{"formula": "BaV2O6·H2O", "sg": "#19", "xc": "r²SCAN+rVV10", "a-axis length [Å]": 7.343, "lattice parameter b [Å]": 8.982, "length of lattice vector c [Å]": 9.514}
{"formula": "1T-PtS2", "sg": "#164", "xc": "DFT-HSE06", "remark": "it relaxed far from the starting structure", "a-axis length [Å]": 3.527, "length of lattice vector c [Å]": 6.468, "experiment": "a = 3.544, c = 5.029 Å (CdI2 type)"}
{"formula": "L12 TiRh3", "xc": "RPBE", "a-axis length [Å]": 3.873, "experiment": "a = 3.821 Å (AuCu3 type)"}
{"formula": "Cd4P2I3", "sg": "#61", "xc": "r²SCANh", "a-axis length [Å]": 12.698, "lattice parameter b [Å]": 13.024, "length of lattice vector c [Å]": 12.787, "experiment": "a = 12.654, b = 12.89, c = 12.725 Å (diffraction, on the paper's own axes)"}
{"formula": "hcp Mg", "sg": "#194", "xc": "DFT-PBEsol", "a-axis length [Å]": 3.175, "length of lattice vector c [Å]": 5.157, "experiment": "a = 3.209, c = 5.209 Å (hcp, 300 K)"}
{"formula": "Ba2CuTeO6", "sg": "#12", "xc": "vdW-DF2", "remark": "it relaxed far from the starting structure", "a-axis length [Å]": 10.975, "lattice parameter b [Å]": 5.826, "length of lattice vector c [Å]": 10.379, "∠(a, c) [degrees]": 105.15}
{"formula": "Ba2BiInSe5", "sg": "#36", "xc": "SCAN", "a-axis length [Å]": 4.338, "lattice parameter b [Å]": 19.297, "length of lattice vector c [Å]": 13.287, "experiment": "a = 4.328, b = 19.117, c = 13.181 Å (293 K, diffraction, on the paper's own axes)"}
{"formula": "Mg2Cu", "sg": "#70", "xc": "DFT-r2SCAN", "a-axis length [Å]": 5.219, "lattice parameter b [Å]": 8.943, "length of lattice vector c [Å]": 18.151, "experiment": "a = 5.29, c = 18.33 Å (on the paper's own axes)"}